Simulation summary

1. Hg₂CdTe₃ in No. 44, temperature: 300: r2SCAN+rVV10 four-phonon contribution to the total scattering rate of heat-carrying phonons at 300 K (BTE, r2SCAN) 42.8 %, phonon mean-free-path at a normalised accumulated thermal conductivity of 0.5 at 300 K (Peierls–Boltzmann equation, r²SCAN) 20.3 nm, increase in lattice thermal conductivity on isotopic purification at 300 K (dispersion-corrected r2SCAN) 0.15 %
2. Li₄Ca₃Si₂N₆ in No. 12, temperature: 300: Boltzmann equation in PET-MAD, on a structure that the potential relaxed and DFT didn't mean phonon thermal conductivity κph at 300 K from the Peierls-Boltzmann equation with a learned interatomic potential 4.01 W m-1 K-1, BTE-calculated κ_latt in the direction of easiest heat flow at 300 K (ML interatomic potential) 4.54 W m-1 K-1, smallest eigenvalue of κ_lat (ML potential, phonon BTE, T = 300 K) 3.48 W m-1 K-1, lattice thermal conductivity anisotropy ratio κ_max/κ_min at 300 K (BTE, machine-learned potential) 1.30, average lattice thermal conductivity without isotope scattering at 300 K from the Boltzmann transport equation with a machine-learned interatomic potential 4.07 W m-1 K-1, avg. phonon linewidth/frequency (300 K, BTE, ML potential) 2.30 %
3. Nd₂NiO₄ in No. 138: r2SCAN formation energy per atom -2.9 eV per atom
4. rutile (TiO₂), wavelength: 589: HSE06 with independent particles linear absorption coefficient at a wavelength of 589 nm from HSE06 hybrid-functional bands 0 per μm, ε∞ (HSE06-IPA) 5.47, Abbe value based on the HSE06 electronic structure 17.8 [observed: electronic permittivity = 7.37 (rutile, weighted mean over directions)]
5. CaAl2Si6O16 in P1: r2SCAN static dielectric constant κ 5
6. Pd₄AuB in No. 15, (20-1) slab: r2SCAN γ_surf 1.5 J/m²
7. Rh₃Pb₂S₂ in No. 12, (001) slab: r2SCAN+rVV10 γ_surf 0.4 J/m²
8. Sr₃Mg₆In₅ in No. 71: r2SCAN mean atomic volume 27 A^3/atom
9. NiAsO3 in P1: Boltzmann equation in r2SCAN+U (remark: without scattering by spins) r2SCAN+U Boltzmann-transport phonon thermal conductivity anisotropy factor (highest/lowest direction) at T = 300 K 2.26, lowest directional κL at 300 K (r2SCAN+U, phonon BTE) 4.02 W m-1 K-1, average lattice thermal conductivity at 300 K from the Boltzmann transport equation with r2SCAN+U 6.56 W m-1 K-1
10. BaPd2Sb2 in P4/nmm, (101) surface: r2SCAN γ_surf 0.7 J/m²
11. LiMnVF6 in P321: r2SCAN+U, with HSE06's ε∞ maximum zone-center phonon frequency with LO-TO splitting 631 cm^-1
12. ZnAlSbTe in No. 160: Boltzmann equation in r2SCAN+rVV10 Wigner coherence term as a fraction of the total lattice thermal conductivity at 300 K (r2SCAN, Boltzmann transport) 0.32 %, maximum-to-minimum directional phonon thermal conductivity ratio at 300 K from vdW-corrected r²SCAN 1.11, smallest principal value of the lattice thermal conductivity tensor at 300 K from r²SCAN with van der Waals interactions 15.23 W m-1 K-1, mode-averaged phonon linewidth normalized by frequency at 300 K in r2SCAN with van der Waals corrections 0.7 %, orientation-averaged phonon thermal conductivity at 300 K from r²SCAN Boltzmann transport calculations 16.34 W m-1 K-1
13. KTlO₂ in No. 194: r2SCAN r2SCAN phonon thermal conductivity in the a direction at 300 K from Boltzmann transport theory 5.09 W m-1 K-1, BTE-calculated b-direction phonon thermal conductivity κph at 300 K in r2SCAN 5.09 W m-1 K-1, lattice contribution to the c-axis thermal conductivity at 300 K from Boltzmann transport theory at the r2SCAN level 3.00 W m-1 K-1, phonon mean-free-path at a normalised accumulated thermal conductivity of 0.5 at 300 K (Peierls–Boltzmann equation, r²SCAN) 12.5 nm, mean κ_lat at 300 K with no phonon–isotope scattering (r2SCAN phonon BTE) 4.41 W m-1 K-1, four-phonon contribution to the total scattering rate of heat-carrying phonons at 300 K (BTE, r2SCAN) 6.0 %
14. Sc₃Te₂Se in No. 12: r2SCAN total magnetic moment per atom 0.0 μ_B/atom
15. kappa-Ga₂O₃ in No. 33: MPB, on r2SCAN with the gap of HSE06 min. pitch of two adjacent waveguides operating at 450 nm 925 nm
16. Sr3CdO4 in Cmmm: r2SCAN ρ_calc 5.69 g/cm^3, formation energy with respect to competing phases 30 meV per atom, E_coh 4.75 eV per atom
17. chalcopyrite CdSiAs₂: AMSET without the carriers' screening of phonons (r2SCAN's bands fitted to HSE06's, with spin-orbit coupling) Seebeck coefficient calculated with AMSET at 900 K and an electron concentration of 10¹⁹ cm⁻³ -374 uV/K, polar optical phonon scattering rate of electrons in the pure crystal at 900 K 53.9 per ps, POP share of the total electron scattering rate at 900 K (pure crystal) 86 %, electron conductivity σn at 900 K (10¹⁹ electrons/cm³, AMSET) 108 S/cm
18. BaHo2O4 in Pnma: r2SCAN mean atomic volume 15 A^3/atom
19. Bi₄O₇ in No. 2: r2SCAN bulk elastic modulus 80 GPa [observed: bulk modulus = 101 GPa (synchrotron powder XRD in a diamond anvil cell)]
20. Ba₂Sr₂CaTi₅O₁₅ in No. 6: Boltzmann equation in r2SCAN r2SCAN Boltzmann-transport lattice thermal conductivity anisotropy (highest/lowest direction) at 300 K 2.20, minimum over directions of the lattice thermal conductivity κl at 300 K from r2SCAN Boltzmann transport 1.82 W m-1 K-1, r2SCAN BTE mode-averaged phonon linewidth normalized by frequency at 300 K 5.68 %, average lattice thermal conductivity at 300 K (r2SCAN) 3.03 W m-1 K-1
21. Y2HgO4 in Fd-3m, (311) surface: r2SCAN γ_surf 1.1 J/m²
22. Hg2CdS3 in Cc: strained cells' levels (r2SCAN, without spin-orbit coupling) deformation potential constant E1 for electrons 4.4 eV
23. SrNi5As3 in Cmcm, (131) surface, no spin: r2SCAN γ_surf 1.2 J/m²
24. AgZn2GaS4 in I-42m: HSEsol, of the electrons alone, at long wavelengths optical birefringence 0.020, index of refraction 2.362